First-principles data

crystal & symmetry & case & theory & remark & result & experimental value \\
\hline
Hf2MoN3 & Immm, #71 & - & LDA (VWN) & - & DOS near E_F (about ±0.2 eV) 0.377 states/eV per atom & - \\
Mn2NiCu & R3m, #160 & - & WC & - & DOS near E_F (about ±0.2 eV) 1.228 states/eV per atom; mean Fermi velocity ⟨v_F⟩ 2.435 10⁵ m/s & - \\
NaLiMo2O4 & C2/m, #12 & - & DFT (LDA) & doubtful & DOS near E_F (about ±0.2 eV) 0.113 states/eV per atom & - \\
TiIr2PtSi4 & Pm, #6 & - & optB88-vdW & - & DOS near E_F (about ±0.2 eV) 0.475 states/eV per atom & - \\
rock salt indium(III) arsenide & Fm-3m, #225 & - & DFT-PBEsol & - & DOS near E_F (about ±0.2 eV) 0.564 states/eV per atom; mean Fermi velocity ⟨v_F⟩ 8.504 10⁵ m/s & - \\
In4GaBi5 & R3m, #160 & - & DFT-PBE & doubtful & DOS near E_F (about ±0.2 eV) 0.134 states/eV per atom & - \\
PdPtSbSn & P3m1, #156 & - & DFT (LDA) & - & DOS near E_F (about ±0.2 eV) 0.431 states/eV per atom; mean Fermi velocity ⟨v_F⟩ 7.195 10⁵ m/s & - \\
PtNi & R-3m, #166 & - & DFT-PBEsol & - & DOS near E_F (about ±0.2 eV) 1.436 states/eV per atom; mean Fermi velocity ⟨v_F⟩ 3.427 10⁵ m/s; spin polarization around the Fermi energy -62.05 %; maximum local spin moment 0.791 Bohr magnetons & Ni0.5Pt0.5 (alloy, Fm-3m): ordered moment = 0.28 μB (for Ni, magnetic diffuse neutron scattering) \\
W2N & I41/amd & on the lattice of Ta2N & rev-vdW-DF2 & - & DOS near E_F (about ±0.2 eV) 0.635 states/eV per atom & - \\
TaSnS3Se & - & two-dimensional (2D) nanosheet, isotropic in-plane strain of +1% & DFT-PBEsol & - & DOS near E_F (about ±0.2 eV) 0.366 states/eV per atom; E_strain 1.744 meV/atom; mean in-plane stress (σ_xx + σ_yy)/2 (negative in compression) 0.680 N/m & - \\
fluorite-type CoSi2 & Fm-3m & +1% uniaxial strain along [111] & DFT-PBE & - & DOS near E_F (about ±0.2 eV) 0.354 states/eV per atom; mean Fermi velocity ⟨v_F⟩ 7.280 10⁵ m/s; E_strain 0.885 meV/atom; σ_uniaxial (tensile > 0) 2.238 GPa & - \\
Ge2C3 & R3m, #160 & - & rev-vdW-DF2 & - & DOS near E_F (about ±0.2 eV) 0.130 states/eV per atom & - \\